Calculated properties

| Formula | Symmetry | System | lab value | Functional | Remark | Result |
|---|---|---|---|---|---|---|
| InAlO$_{3}$ | I4/mcm | - | - | PBE | - | electron effective mass m* 0.20 m0 |
| Sr$_{2}$MnVO$_{6}$ | P4/mmm | - | - | PBE | - | density of states within about 0.2 eV of the Fermi energy 0.207 states/eV per atom; spin polarization ratio near the Fermi energy -26.48 %; largest atomic spin magnetic moment 2.793 μ_B |
| InGaO3 | R-3 | - | InGaO3 (β-Ga2O3 type, C2/m): band gap = 3.3 eV (approximate) | HSE06 | - | calculated minimum direct energy gap 3.285 eV |
| In2O3 | P-421c | - | In2O3 (cubic bixbyite, Ia-3): optical gap = 3.75 eV | PBEsol | - | calculated band-gap energy 0.85 eV |
| ZrTiNi$_{2}$Si$_{4}$ | Pm | +4.5% (010) biaxial strain | - | PET-OMat-S (machine-learned potential) | - | volume 14.5 Å3/atom |
| Sb$_{2}$Se$_{2}$Te | - | ultrathin sheet | - | LDA | doubtful | EA 4.96 eV |
| Zr$_{3}$CrN$_{4}$ | Pm$\bar{3}$m | at the lattice parameters of HfZr$_{3}$N$_{4}$ | - | PBEsol | - | density of states within about 0.2 eV of the Fermi energy 0.344 states/eV per atom; spin polarization ratio near the Fermi energy 9.21 %; largest atomic spin magnetic moment 3.009 μ_B |
| TaS$_{2}$ | Pnnm | - | TaS2 (Fmm2): volume = 35.06 Å³/atom (diffraction) | MACE-MPA-0 (machine-learned potential) | - | volume 20.0 Å3/atom |
| ordered In$_{0.5}$Ga$_{0.5}$As | P3m1 | - | - | PET-MAD-S 1.6 (machine-learned potential) | - | formation energy per atom -0.37 eV/atom |
| ThP$_{2}$C | R$\bar{3}$m | - | - | PBEsol | - | calculated band-gap energy 0.00 eV |
| RuCo$_{3}$ | Pm$\bar{3}$m | - | - | r2SCAN | - | density of states within about 0.2 eV of the Fermi energy 0.815 states/eV per atom; average v$_{F}$ 3.935 10⁵ m/s; spin polarization ratio near the Fermi energy -37.36 %; largest atomic spin magnetic moment 1.934 μ_B |
| AlNbO$_{4}$ | P$\bar{4}$m2 | - | - | optB86b-vdW | doubtful | electron effective mass m* 0.72 m0 |
| tetragonal LiInO$_{2}$ | - | under 10 GPa | LiInO2 (tetragonal α-LiFeO2 structure, I41/amd) at ambient pressure: a = 4.3, c = 9.32 Å | PBEsol | - | a-axis length 4.284 Å; length of lattice vector c 8.720 Å; density 6.383 g/cm3; average nearest-neighbor distance ⟨d$_{NN}$⟩ 2.142 Å; shortest In–neighbor distance in the first coordination shell 2.142 Å; distance from indium to the furthest atom in its first coordination sphere 2.152 Å |
| ordered Ge$_{0.25}$Si$_{0.75}$O$_{2}$ | C2 | +2% equibiaxial strain in (001), other strain components zero | - | r2SCAN | - | calculated band-gap energy 5.49 eV |
| CHfSiO$_{6}$ | P1 | +3% (100) biaxial strain | - | PBEsol | - | strain perpendicular to the (100) plane -2.044 % |
| FeO | Fm-3m | started as R-3m | ordered moment = 4.03 μB (for Fe, for the composition Fe₀.₉₉O, at 8 K, by neutron diffraction, on a powder) | SCAN | - | density of states within about 0.2 eV of the Fermi energy 0.592 states/eV per atom; average v$_{F}$ 3.371 10⁵ m/s; spin polarization ratio near the Fermi energy -99.92 %; largest atomic spin magnetic moment 3.678 μ_B |